RuNiSi2 in P21, +2% biaxial strain in the (001) plane; PBEsol; strain energy E$_s$ 10.30 meV atom⁻¹; ⟨σ$_∥$⟩ (tension positive) 6.747 GPa
TiZnLi$_2$H$_8$ in P-1, no. 2, uniaxial strain ε = +3% along [001]; PBE0; theoretical E$_g$ (direct) 3.113 eV
ordered MoS$_{1.5}$Se$_{0.5}$ in P3m1, no. 156; LDA; theoretical E$_g$ (direct) 1.336 eV
Bi$_5$SbSeTe$_8$, 2D sheet; r²SCAN; hole conductivity effective mass (directional harmonic mean) 0.651 m_0
TiSnS4 in I-4, +3% uniaxial strain along [001], other dimensions held; LDA (remark: doubtful); static dielectric constant ε$_0$ 13.5
GeSi$_6$C$_7$ in R3m, no. 160; GFN1-xTB (tight binding); electron effective mass 0.52 m_0
GeSi$_2$N$_4$ in Pm, no. 6, uniaxial strain ε = +0.8% along [100]; LDA; theoretical bandgap energy 3.87 eV
SnCuAuSb in P3m1, no. 156; PBE; volume 21.8 Å3/atom
TiNiLi$_2$S$_4$ in P2/m, no. 10, uniaxial strain ε = +2% along [001]; PBEsol; volume 15.3 Å3/atom
Cu$_2$AgNi in Pmm2, no. 25; PBEsol; ΔE$_f$ 0.14 eV per atom
ordered RbO$_3$Br$_{0.5}$Cl$_{0.5}$ in Cm, no. 8; PBE; electron effective mass 0.92 m_0
hcp Mg in P63/mmc, -0.8% biaxial strain in the (11-20) plane; vdW-DF-cx; min. optical phonon freq. at Γ (imag. as negative) 144.7 1/cm
ordered ZnS$_{0.5}$Se$_{0.5}$ in P3m1, no. 156; Stillinger-Weber (force field); compression modulus 84 GPa
GaYN$_2$ in P3m1, no. 156, in the unit cell of InGaN$_2$; PBE; shear modulus (VRH average) 23.23 GPa; Young's modulus E in the Hill approximation 66.55 GPa; second-order elastic constant C$_{11}$ 229.0 GPa; second-order elastic constant C$_{12}$ 118.6 GPa; second-order elastic constant C$_{13}$ 134.3 GPa
YMg$_4$Ca in P-6m2, no. 187, +1.6% (0001) biaxial strain, out-of-plane dimension fixed; PBE; D(E) averaged from about 0.4 eV below to about 0.4 eV above E$_F$ 0.841 states/eV per atom
RhMo$_7$ in Amm2, no. 38; MACE-MPA-0 (machine-learned potential); ΔE$_f$ 0.23 eV per atom
4H-silver in P6$_3$/mmc, no. 194, P63/mmc starting geometry; LDA; D$_{calc}$ 11.14 g/cc; mean nearest-neighbour distance 2.830 Å; lattice constant a 2.836 Å; unit-cell parameter c 9.232 Å; minimum distance from Ag to any other atom 2.830 Å; vs observed: a = 2.886, c = 10 Å (diffraction); Ag (phase not stated): density 10.5 g/cm³ (293 K, cubic)
SnZnO$_2$ in P4mm, no. 99; r2SCAN+D3(BJ); volume 16.8 Å3/atom
niccolite (nickel arsenide); LDA; D(E) averaged from about 0.2 eV below to about 0.2 eV above E$_F$ 0.545 states/eV per atom; mean carrier speed at the Fermi energy 5.570 10⁵ m/s
BN (boron nitride) in P-6m2, no. 187, uniaxial strain ε = +3% along [11-20]; rev-vdW-DF2 (remark: without LO-TO splitting); top zone-centre optical mode 1307 1/cm; vs observed: unstrained BN (hexagonal, AA' stacking, P63/mmc): highest zone-centre phonon 1366 cm⁻¹ (Raman spectroscopy)
GaSi$_2$ in P-3m1, no. 164, in the unit cell of GaAl$_2$; PBEsol (remark: doubtful); mean carrier speed at the Fermi energy 11.78 10⁵ m/s
TiPdTe2S2 in P2/m; PBEsol; ΔE$_f$ -0.58 eV per atom
Ta$_2$HfC$_3$ in C2/m, no. 12, uniaxial strain ε = -3% along [010]; PBE; volume 11.4 Å3/atom
alpha-cesium lead bromide, uniaxial strain ε = -2.4% along [110]; PBEsol; theoretical E$_g$ (direct) 1.343 eV